First-principles data

Task: estimate the DFT-r2SCAN result for the ordered Hf0.5Zr0.5O2(100) surface [P21, #4] (film thickness 10.1 Å).
Answer: electron affinity χ 3.53 eV

Q: What does SCAN give for the rocksalt zinc oxide(110) surface (film thickness 15.1 Å)?
A: The electron affinity χ is 4.82 eV.
When ZnO (P63mc) is measured, the electron affinity is 4.2 eV (approximate value).

Q: What does HSE06@PBE give for an ultrathin sheet of MoSeTe [P63mc, #186] (1-layer slab) (remark: doubtful)?
A: The electron affinity χ is 3.05 eV.

Q: What does DFT (LDA) give for the Cu2InAlSe4(11-20) surface [P-3m1, #164] (film thickness 5.9 Å)?
A: The electron affinity χ is 4.65 eV.

Task: estimate the DFT-PBE result for the point defect Si_B in a sheet of BN (boron nitride) (1 out of 16).
Answer: electron affinity χ 3.01 eV

Task: estimate the WC result for the (010) surface of Ta2O5 [Cmmm] (13.0 Å film).
Answer: electron affinity χ 4.97 eV
Experiment gives Ta2O5 (phase not stated) an electron affinity of 3.3 eV.

Q: What does DFT-PBEsol give for the Mg3STe2(11-20) surface [P-3m1, #164] (film thickness 10.0 Å)?
A: The electron affinity χ is 4.19 eV.

Task: estimate the rSCAN result for the K4HfCS6(010) surface [Imm2, #44] (film thickness 5.7 Å).
Answer: electron affinity χ 2.05 eV

Q: What does rev-vdW-DF2 give for an ultrathin sheet of alpha-germanium monosulfide (2-layer)?
A: The electron affinity χ is 3.70 eV.
When GeS (Pnma) is measured, the electron affinity is 4.11 eV (photoemission ionisation energy minus band gap).

Q: What does PBE+D3(BJ) give for an ultrathin sheet of Mo3WS4Se4 [R3m, #160] (2-layer) (remark: doubtful)?
A: The electron affinity χ is 3.58 eV.

Task: estimate the SCAN result for an ultrathin sheet of WMoS3Se (remark: doubtful).
Answer: electron affinity χ 4.35 eV

Task: estimate the HSE06@PBE result for the Ga2AlAs2Sb(100) surface [Imm2, #44] (film thickness 4.2 Å).
Answer: electron affinity χ 3.71 eV

Task: estimate the DFT-PBE result for the beta-gallium(III) oxide(100) surface [C2/m, #12] (film thickness 11.9 Å).
Answer: electron affinity χ 4.75 eV
In experiments on it, the electron affinity is 4 eV (single crystal, (100) face, photoemission spectroscopy).

Task: estimate the DFT-PBEsol result for the (11-20) surface of MgZnTe2 [R3m] (8.8 Å film).
Answer: electron affinity χ 3.44 eV

Task: estimate the rev-vdW-DF2 result for an ultrathin sheet of SnPtSe4 [P2/m, #10] (2-layer).
Answer: electron affinity χ 4.88 eV

Task: estimate the HSE03 result for the NaAs(100) surface [P212121, #19] (film thickness 14.8 Å) (remark: doubtful: the step to a band edge, which was taken from another method's bands, may not hold here).
Answer: electron affinity χ 3.74 eV

Task: estimate the DFT (LDA) result for the Al4As3F3(010) surface [Cm, #8] (film thickness 7.9 Å).
Answer: electron affinity χ 3.98 eV

Q: What does DFT-PBE give for the point defect S_W× in a sheet of WS2 (tungsten disulfide) (36 atoms per supercell)?
A: The electron affinity χ is 4.75 eV.

Task: estimate the DFT-r2SCAN result for the point defect V_Te× in a sheet of MoTe2 (molybdenum ditelluride) (36 atoms per supercell) (remark: doubtful).
Answer: electron affinity χ 4.11 eV

Q: What does PBE+D3 give for the ordered Sn0.5Ge0.25Si0.25(11-20) surface [R3m, #160] (H-capped slab of thickness 4.3 Å)?
A: The electron affinity χ is 3.02 eV.

Q: What does HSE06@PBE give for a sheet of SnGeSb4Se8 [Cm] (1 layer) (remark: doubtful: the step to a band edge, which was taken from another method's bands, may not hold here)?
A: The electron affinity χ is 4.66 eV.

Task: estimate the r2SCAN+D3(BJ) result for the (001) surface of rock-salt CsCl [Fm-3m] (6.9 Å film).
Answer: electron affinity χ 0.62 eV

Q: What does MS2 give for a (110) film of InN (about 11 Å thick, with Al for the outermost In)?
A: The electron affinity χ is 4.89 eV.

Q: What does HSE06@PBE give for the (11-20) surface of Ca2NI [R-3m] (5.6 Å film)?
A: The electron affinity χ is 2.27 eV.